Simulation summary

formula, symmetry, case, expt., theory, atomic volume [A^3/atom]
LaRh₃B, "Pm3̄m, cubic", -, volume = 15.42 Å³/atom (diffraction), PBEsol, 15
InGa2AlP4, P-42m, -, -, PET-OMAD-S (machine-learned potential), 21
W3Mo, Pm-3m, -, -, r2SCAN, 16
Cs₂NiF₆, "Fm3̄m, cubic", -, -, PET-MAD-S 1.6+D3(BJ) (machine-learned potential), 19
ceria (CeO2), Fm-3m, +2.25% biaxial strain in the (001) plane, unstrained CeO2 (Fm-3m): volume = 13.20 Å³/atom (diffraction), PBEsol, 14
TiAl2, Cmcm, -, TiAl2 (Cmmm): volume = 16.09 Å³/atom (diffraction), PBEsol, 16
WGeSi, I4mm, -, -, PBE, 15
InGaN₂, "R3m, rhombohedral", -, -, PET-OMAD-S (machine-learned potential), 13
Mo₂NP, "P6̄m2, hexagonal", -, -, PBEsol, 12
LiISe3, P63, -, -, PBEsol+D3, 34
ZnO, "F4̄3m, cubic", "(001) biaxial strain, ε = -2%", "unstrained ZnO (P63mc): volume = 11.90 Å³/atom (293 K, diffraction)", r2SCAN, 12
GeC, "R3̄m, rhombohedral", "(0001) biaxial strain, ε = +2.4%", -, MACE-MPA-0 (machine-learned potential), 13
LaAuGe, P63mc, +1.5% biaxial strain in the (0001) plane, unstrained LaAuGe (P63mc): volume = 23.45 Å³/atom (diffraction), PBEsol, 23
Mo₃Ni, "Pm3̄m, cubic", -, -, vdW-DF2, 16
ScAlN₂, "P4/nmm, tetragonal", -, -, RPBE, 10
BaGe, "Cmcm, orthorhombic", -, volume = 32.45 Å³/atom (diffraction), r2SCAN, 33
Sr3CaF8, Pm-3m, -, -, PET-OMAD-S (machine-learned potential), 15
3C-SiC, "F4̄3m, cubic", -, volume = 10.35 Å³/atom (diffraction), PBE, 11
LiI, Fm-3m, -0.75% biaxial strain in the (001) plane, unstrained LiI (Fm-3m): volume = 27.00 Å³/atom (diffraction), LDA, 24
Ir₃RhAl₄, "Im3̄m, cubic", -, -, PET-OMAD-S (machine-learned potential), 13
HfSiTe, "P4/nmm, tetragonal", -, volume = 21.84 Å³/atom (diffraction), PET-OMAD-S (machine-learned potential), 21
γ-VH₂, -, "(001) biaxial strain, ε = -1.5%", unstrained VH2 (Fm-3m): volume = 6.49 Å³/atom (diffraction), PBEsol, 6
IrRhPt₂, "P3m1, trigonal", -, -, LDA, 14
fcc Rh, -, at 5 gigapascals, Rh (Fm-3m) at ambient pressure: volume = 13.75 Å³/atom (diffraction), r2SCAN, 14
CdMgTe₂, "P3m1, trigonal", -, -, PBE, 35
CsCl-type PdMg, Pm-3m, -, volume = 15.78 Å³/atom (diffraction), PBE, 16
Be₄Te₃S, "P4̄3m, cubic", -, -, rSCAN, 20
TaWMoAs₃, "P3m1, trigonal", -, -, optB86b-vdW, 17
beta1-Cu₃Al, "Fm3̄m, cubic", "(001) biaxial strain, ε = +1.6%", -, AM05, 12
defect chalcopyrite CdGa₂S₄, -, at 6 gigapascals, CdGa2S4 (I-4) at ambient pressure: volume = 22.37 Å³/atom (diffraction), PET-OMAD-S (machine-learned potential), 20
Nb₃Sb, "Pm3̄n, cubic", at 6 gigapascals, Nb3Sb (Pm-3n) at ambient pressure: volume = 18.24 Å³/atom (diffraction), MACE-MPA-0 (machine-learned potential), 18
InCu₂Sb, "P6̄m2, hexagonal", -, -, PBE, 19